DFT results

When rhombohedral Fe8NiY3 in R-3m, #166 is calculated with PBEsol, the lattice constant a is 4.990 Å and the lattice constant c is 24.17 Å.

We ran r²SCAN on a (11-20) slab of 3R-CaGe2 (d_slab = 5.9 Å) and found that its mean distance to the nearest neighbour is 2.642 Å, its distance between the film's outermost nuclei is 3.926 Å and its shortest distance between two atoms is 2.445 Å.

We ran r²SCAN on a (101) slab of tetragonal BaSe2Zn in P42/m, #84 (d_slab = 8.5 Å) and found that its ionization potential is 5.55 eV.

When orthorhombic HfNiRu5Zn in Amm2, #38 is calculated with MACE-MPA-0 (machine-learned potential), the bulk modulus is 192 GPa.

When Nb12Al13Co in Cm (close pair) is calculated with HSEsol (remark: doubtful: it includes the strain energy of another functional's geometry), the interaction energy of the pair (negative for attraction) is 1.289 eV.

We ran TM on the (001) surface of Na4SnSe4 in P-421c (14.5 Å film) (remark: doubtful: it includes the strain energy of another functional's geometry) and found that its surface energy is 0.39 J/m².

We ran PBEsol on orthorhombic AsLiSr in Pnma, #62 and found that its bulk modulus is 42 GPa.

When neutral Fe on the Pd site (10-fold site) in tetragonal FePd5Sb in P4/mmm, #123 (28-atom host supercell) is calculated with PBEsol+DMFT, the largest lasting moment of a d shell in the paramagnet is 3.059 μB and the largest instantaneous moment of a d shell is 3.150 μB.

When ScFe4Al8 in I4/mmm is calculated with SCAN+rVV10, the density of states within about 0.4 eV of the Fermi level is 0.463 states/eV per atom, the spin polarisation near the Fermi level is -35.49 % and the largest spin moment on one atom is 1.893 μB. As measured, it has an ordered moment of 1.19 μB (single crystal, for Fe, 8 K, single-crystal neutron diffraction).

When a neutral Rh vacancy in Hf2Ti3Rh in R-3m (24-atom cell) is calculated with GAM, the density of states within about 0.4 eV of the Fermi level is 1.413 states/eV per atom.

When a (110) slab of tetragonal N5ScZr4 in I4/m, #87 (d_slab = 10.1 Å) is calculated with PBEsol, the work function is 2.47 eV.

We ran r²SCAN on a (110) thin film of MgSr2Zn (approximately 14 Å thick, indexed in the unit cell of the ordered structure) and found that its work function is 2.73 eV.